{"formula": "hydroxylated MgO(111), with 13.1 bridging OH per nm²", "case": "gain peak (mostly the O-H stretch of weakly hydrogen-bonded OH bonded to three Mg) in the infrared difference spectrum (after less before, reacting groups only, field normal to the surface, 20 cm-1 line width) of the step O-H* + HfCl4 → O-HfCl3* + HCl, 0.9 nm² per periodic cell", "xc": "r2SCAN+rVV10", "remark": "not checked against measurements; the product may have lower forms", "per-cell gain in infrared absorption intensity, given as that of one equally tall line [km/mol]": 260}
{"formula": "bare Pt(111)", "case": "one impact of a neutral 6.8 eV Xe atom, incident at 45° from the normal, on a line that passes 1.34 Å from Pt at the top and 1.03 Å from Pt at the top, slab at 0 K, at the moment of the greatest force on the projectile", "xc": "PBEsol on r2SCAN geometries", "remark": "not checked against measurements; one trajectory, not a mean", "E_pot − E_pot(slab at rest, projectile at ∞) [eV]": 2.28}
{"formula": "clean (111) facet of Cu", "case": "reaction CoCp2 → C10H9Co* + H* (by C-H scission; CoCp2 = bis(cyclopentadienyl)cobalt) at a full inhibitor layer of acetylacetone (enol) (bound by Hacac → C5H7O2* + ½ H2; 2.7 per nm²), 1.48 nm² periodic slab, gas held at 10 Pa", "xc": "transition-state theory on rev-vdW-DF2//r2SCAN+rVV10", "remark": "not checked against measurements; assumes that the H is carried off; the inhibitors move aside, over an unknown barrier; with estimated vibrations", "log10(net TOF / s⁻¹) at 150 °C, without competing reactions": -12.8, "log10(net TOF / s⁻¹) at 250 °C, without competing reactions": -10.6, "log10(net TOF / s⁻¹) at 350 °C, without competing reactions": -9.1}
{"formula": "Y-doped polar orthorhombic HfO2 (Pca2₁) with Y on 12.5% of cation sites and charge-compensating vacancies on 3.12% of O sites", "case": "biaxially strained (+2%) (111) film, one Hf28Y4O62 special quasi-random supercell, monodomain state, direction 1 the long axis and direction 3 the polar axis, with P measured from fluorite", "xc": "GGA-PBEsol", "remark": "not checked against measurements; functionals disagree widely", "effective piezoelectric coefficient d33,f of a clamped film along the film normal [pm/V]": 9.42}
{"formula": "silicon (Si)", "case": "substitutional Re, lowest-energy configuration for each charge state", "xc": "DD-r2SCAN", "principal value of the isotropic elastic dipole tensor, P, for q = +1 and E_F = E_VBM (positive = expansive) [eV]": 2.1}
{"formula": "a-Si3N4 with 4.3 NH2/nm² and 4.3 NH/nm²", "case": "reaction N-H* + Hf(OiPr)4 → N-Hf(OiPr)3* + iPrOH (Hf(OiPr)4 = tetraisopropoxohafnium) at a full inhibitor layer of acetylacetone (enol) (bound by Hacac + NH2* → C5H7O2* + NH3; 3.4 per nm²), less one molecule per cell,, 1.16 nm² periodic slab, gas held at 10 Pa", "xc": "transition-state theory on HSE06-D3(BJ)//r2SCAN+rVV10", "remark": "not checked against measurements; crowded by its periodic images; from a constrained structure, not a true saddle; its edge-sharing tetrahedra may be unusually reactive; one patch of a glass that a learned potential made; the slab has a lower form; with estimated vibrations", "log10(net TOF / s⁻¹) at 150 °C, without competing reactions": -26.7, "log10(net TOF / s⁻¹) at 250 °C, without competing reactions": -22.8, "log10(net TOF / s⁻¹) at 350 °C, without competing reactions": -20.1}
{"formula": "the second intermediate in the aqueous cleavage of the Si-O bond of SiF3-OSiH3 (a cluster model of SiO2) by H2PO4⁻", "case": "3 further explicit waters, etchant at 1 mol/L, associative path; at this point: adduct", "xc": "B3LYP-D4/C-PCM", "distance between the central Si and the leaving O [Å]": 1.750}
{"formula": "isolated neutral Na–Ba diatomic system", "case": "energies in the center-of-mass system, collision at zero impact parameter, lowest state found", "xc": "scalar-relativistic CCSD(T)", "remark": "not checked against measurements; less sure, as one determinant describes the pair poorly", "apsis of the collision at 1 eV [Å]": 2.743, "apsis of the collision at 3 eV [Å]": 2.218}
{"formula": "iridium monosilicide (IrSi)", "sg": "Pnma, no. 62", "case": "(011) surface, outer planes as cut: Si2/Si2/Ir2/Ir2 at depths of 0.0/1.1/1.9/2.1 Å, axes: 5.6 × 3.3 × 6.3 Å", "xc": "r2SCAN+rVV10//rev-vdW-DF2", "remark": "not checked against measurements", "WF [eV]": 4.72, "experimental value": "IrSi (Pnma): work function 5.08 eV (photoemission in UHV)"}
{"formula": "zinc-blende GaSb", "sg": "F-43m", "case": "interstitial Cu", "xc": "HSE", "remark": "an unsure finite-size correction; a lower state may be missing; the guest may have taken a host atom's site; spin-orbit coupling matters here, and is left out; less sure for a partly filled d or f shell; this method missed its lab check", "ε(+/-) − E_v [eV]": 0.69, "E_c − ε(+/-) [eV]": 0.19}
{"formula": "CH3C(CH2)N(ads) → CH3C(CH)N(ads) + H(ads) on the Mo(110) surface", "xc": "optB88-vdW//rev-vdW-DF2", "remark": "the same calculation in rev-vdW-DF2 missed its lab check", "forward barrier E_a,fwd, referenced to the adsorbed reactant [eV]": 0.48}
{"formula": "single Ti adatom on Ru(0001), with a quarter layer of O in hcp hollows (2×2)", "case": "including reactive configurations with the surface", "xc": "r2SCAN+rVV10", "remark": "this method missed its lab check; it reacts with the surface, and a lower structure may well be missing; the slab's magnetism may be an artefact", "−E_ads, relative to the free atom (positive for stable adsorption) [eV]": 6.29}
{"formula": "a rearranged form of fluorinated wurtzite ZnO(10-10), with F, after adsorbing 3.0 HF per nm²", "case": "1.34 nm² cell", "xc": "HSE06//r2SCAN+rVV10", "remark": "a rebuilt layer, which a real surface needn't reach", "change in the vacuum level from the unmodified surface, with potentials aligned deep in the slab [eV]": -0.54}
{"formula": "amorphous indium gallium zinc oxide with an atomic ratio of In:Ga:Zn = 1:1:2", "case": "In atom (neighbours O at 2.13, 2.13, 2.16, 2.17 and 2.21 Å; nearest metal Zn at 2.95 Å; 6.56 Å from the defect) at an O vacancy holding one H (charge 0; as H on metal; the missing O was bonded to 1 In and 2 Zn; nearest metals Zn at 1.8 Å, Zn at 2.2 Å, Zn at 2.8 Å, In at 3.0 Å and Zn at 3.3 Å)", "xc": "HSE06 on r2SCAN geometries", "remark": "a learned potential made the glass; it may ionize in a larger cell; this form is never the stable one in HSE06", "s-orbital spin population in the atom's PAW sphere [electrons]": 0.005, "α minus β p-electron population in the atom's PAW sphere [electrons]": 0.000, "d component of the site-projected spin magnetisation (PAW sphere) [electrons]": 0.001}
{"formula": "Al(N(CH3)2)2 adsorbed on the Al-terminated Al3Ta(110) surface", "xc": "rev-vdW-DF2", "shortest Al-Ta distance (adsorbate Al, surface Ta) [Å]": 2.58, "nearest-neighbor distance from adsorbate Al to surface Al [Å]": 2.77, "shortest N-Al distance (adsorbate N, surface Al) [Å]": 2.14, "d(Al–N) in the adsorbate [Å]": 1.94, "d(C–N) in the adsorbate [Å]": 1.48}
{"formula": "amorphous silicon oxycarbide with 9% C and no H (modelled as Si42C10O64)", "case": "reaction Si-O + NH3 → Si-NH2 + H-O of one molecule with one Si-O bond, at one 1.68 Å bond picked for a low transition state and for a low product, with the attacked Si bonded to 3 O and 1 C, and the leaving O to 2 Si at an angle of 125° to the bond", "xc": "r2SCAN+rVV10", "remark": "barely checked against measurements; the glass is a bond-switching model; probably about 0.2 eV too low, to judge by coupled cluster on molecules", "energy of the activated complex relative to the free gas and the bare glass [eV]": -0.35, "activation energy relative to the molecule's lowest-energy state next to the bond [eV]": 0.53}